According to SevenNet-0 (machine-learned potential), orthorhombic Nb4CN3 [No. 65] has a formation energy of -0.86 eV/atom.

According to r2SCAN, trigonal Ti3VAl2C2 [No. 156] (-1% biaxial strain parallel to (0001)) has a calculated band gap of 0.00 eV.

At the r2SCAN level, monoclinic TaW3Mo2 [No. 8] (uniaxial strain ∥ [010]: -3%) shows a density of states within about 0.2 eV of the Fermi level of 0.379 states/eV per atom, an energy relative to the unstrained cell of 16.06 meV/atom and a uniaxial stress, positive in tension of -10.28 GPa.

According to LDA, trigonal Cd4HgSe5 [No. 156] (ordered P3m1 structure with 10% unlike-atom pairs) has a formation energy of -0.46 eV/atom.

At the SevenNet-l3i5 (machine-learned potential) level, orthorhombic Ba2Ir2N3F3 [No. 42] (remark: doubtful: it relaxed to a cell whose proportions differ from the given one's by over 8%) shows a volume of 21.9 Å³/atom.

At the PET-OMAD-S (machine-learned potential) level, TaWAs4 [Cmmm] shows a formation energy of -0.03 eV/atom.

At the rev-vdW-DF2 level, rhombohedral ScSb3Se4Te2 [No. 160] shows a calculated band gap of 0.47 eV.

At the r2SCAN level, Cd2SeTe [P3m1] shows a formation energy of -0.64 eV/atom.

At the SevenNet-l3i5+D3(BJ) (machine-learned potential) level, trigonal Al3NP2 [No. 156] (-3% biaxial strain parallel to (0001)) shows a volume of 15.5 Å³/atom.

According to PBE, trigonal Ge3Si [No. 156] (strained +1.8% in shear between [1-100] and [0001]) has a lowest optical phonon at the zone centre (negative if imaginary) of 62.52 cm⁻¹.

At the PBEsol level, rhombohedral VTa [No. 166] shows a formation energy of 0.35 eV/atom.

At the PBE level, rhombohedral CrTa3N4 [No. 166] (remark: doubtful) shows a net magnetic moment of 0.28 μB/atom.

At the LDA level, L11 PtCu (-1% biaxial strain parallel to (0001)) (remark: doubtful) shows a density of states within about 0.2 eV of the Fermi level of 0.391 states/eV per atom.

At the PW91 level, fct PtFe shows a density of states within about 0.4 eV of the Fermi level of 1.032 states/eV per atom and a largest spin moment on one atom of 3.062 μB. Experiment gives it an ordered moment of 2.8 μB (for Fe, by neutron diffraction, on a bulk sample).

At the PBE level, orthorhombic CuGe3Te4 [No. 65] shows a formation energy of -0.03 eV/atom.

According to PBE, orthorhombic NbWV2Se8 [No. 44] has a calculated band gap of 0.00 eV.

At the PBE level, Pb2CGe [P3m1] (remark: without LO-TO splitting) shows a highest zone-center phonon frequency of 418 cm-1.

At the PBEsol level, trigonal Cu2SSe [No. 156] (-3% equibiaxial strain in (100), other strain components zero) shows a mean distance to the nearest neighbour of 2.252 Å, a shortest distance from Cu to its first shell of neighbours of 2.219 Å and a longest distance from Cu to its first shell of neighbours of 2.733 Å.

According to LDA, rhombohedral In3AlO6 [No. 148] (ordered R3 structure with 12% unlike-atom pairs) (remark: doubtful) has a hole mass (harmonic mean over directions) of 1.377 m_e.

According to PBE+D3(BJ), hexagonal VSeTe [No. 187] (ordered P-6m2 structure with 5% unlike-atom pairs) has a density of states within about 0.4 eV of the Fermi level of 0.562 states/eV per atom, a spin polarisation near the Fermi level of -22.24 %, a largest spin moment on one atom of 0.918 μB and an energy relative to the P-6m2 order with 30% unlike pairs of -7.130 meV/atom.

According to r2SCAN, a 2D sheet of ZrPI (+1% in-plane biaxial strain) (remark: doubtful) has an ionization energy of 6.86 eV.

At the LAK level, orthorhombic CdSn2Zn3O6 [No. 25] (remark: doubtful: it includes the strain energy of another functional's geometry) shows a formation energy of -1.35 eV/atom.

According to PBE, ScGaAlN3 [I4mm] has an elastic constant C13 of 151.9 GPa, an elastic constant C33 of 334.9 GPa, an elastic constant C44 of 187.5 GPa, a Poisson's ratio (Hill average) of 0.218, a longitudinal speed of sound in a polycrystal of 8.857 km/s and a transverse speed of sound in a polycrystal of 5.320 km/s.

According to PBEsol, Ge3Si3N8 [Pm] (+1% biaxial strain in the (010) plane) (remark: doubtful) has an energy relative to the unstrained cell of 3.055 meV/atom.

At the PBEsol level, monoclinic Cu3In2AlO6 [No. 12] (+1.5% biaxial strain parallel to (010)) shows a mean electron effective mass of 0.50 m_e.

At the HSE06@PBE level, orthorhombic PbAs2S4 [No. 62] shows a calculated smallest direct gap of 1.567 eV.

At the PBE level, zinc blende GaAs [No. 216] (-1.2% biaxial strain parallel to (110)) shows a density of 5.150 g/cm³, a mean distance to the nearest neighbour of 2.467 Å, a shortest distance from As to its first shell of neighbours of 2.467 Å, a longest distance from As to its first shell of neighbours of 2.482 Å and a strain normal to the (110) plane of 0.652 %. When unstrained GaAs (zincblende, F-43m) is measured, the density is 5.32 g/cm³ (300 K).

According to SevenNet-0 (machine-learned potential), CdSiN2 [P-6m2] has a formation energy of 0.62 eV/atom.

At the optB88-vdW level, hexagonal TiMoN2 [No. 187] shows a density of states within about 0.2 eV of the Fermi level of 0.346 states/eV per atom and a mean Fermi velocity of 2.036 10⁵ m/s.

At the PBEsol level, tetragonal Mg2Co3Ni3C2 [No. 115] shows a density of states within about 0.2 eV of the Fermi level of 0.619 states/eV per atom and an energy relative to the Pmmm order of 11.91 meV/atom.

At the r2SCAN level, MgAg5Cd4 [P4/mmm] (-3% biaxial strain in the (110) plane) shows a volume of 17.9 Å³/atom.

According to rev-vdW-DF2, trigonal GeBi4Te7 [No. 164] has a calculated band gap of 0.43 eV. In the lab, it shows a band gap of 0.22 eV (0 K).